Computed values

PBEsol gives PbCdSn2Te4 (P2/m) (-2.4% uniaxial strain along [001]) a mean atomic volume of 30.4 Å³/atom.
PBEsol predicts that SrMg2N2 (P-3m1, no. 164) (+1% (0001) biaxial strain) has a mean atomic volume of 14.4 Å³/atom.
r²SCAN+D3(BJ)-ATM predicts that Ti3S3SeTe2 (P31m, no. 157) has a mean atomic volume of 22.7 Å³/atom.
PET-MAD-S 1.6 (machine-learned potential) gives φ-AgIn2 (I4/mcm) (-1% biaxial strain in the (001) plane) a mean atomic volume of 22.3 Å³/atom. In the lab, unstrained AgIn2 (I4/mcm) shows a volume of 22.17 Å³/atom (diffraction).
HISS gives Hg2IrCu3 (R-3m, no. 166) a mean atomic volume of 15.3 Å³/atom.
r²SCAN predicts that half-Heusler ZrCoBi (uniaxial [110] strain of +1%) has a mean atomic volume of 19.8 Å³/atom.
r²SCAN+SOC gives LaAgSi (I41md, no. 109) a mean atomic volume of 23.8 Å³/atom.
HSE06 predicts that NaAlSe2S (Cm) has a mean atomic volume of 24.3 Å³/atom.
r²SCAN gives Hf8Rh2AgAu (I4/mmm, no. 139) a mean atomic volume of 19.5 Å³/atom.
r²SCAN gives TaNb5Te6 (P-62m) a mean atomic volume of 21.6 Å³/atom.
r²SCAN predicts that BaSe3 (barium triselenide) (Aea2, no. 41) has a mean atomic volume of 32.7 Å³/atom. Experimentally, BaSe3 (P-421m) has a volume of 28.15 Å³/atom (diffraction).
PET-OMAD-S (machine-learned potential) gives Sr2Cd4AlInSi2 (C2, no. 5) (at 1.5 GPa) a mean atomic volume of 22.5 Å³/atom.
r²SCAN gives InAl2NAs2 (P3m1, no. 156) a mean atomic volume of 20.0 Å³/atom.
rigid-ion Morse (force field) predicts that MgZnO2 (P-6m2, no. 187) (uniaxial [1-100] strain of +2.4%) has a mean atomic volume of 11.0 Å³/atom.
MACE-MPA-0 (machine-learned potential) predicts that ScPt2Zn (I4/mmm, no. 139) has a mean atomic volume of 16.1 Å³/atom.
HSE12 predicts that Sc3S2 (R-3m, no. 166) has a mean atomic volume of 19.4 Å³/atom.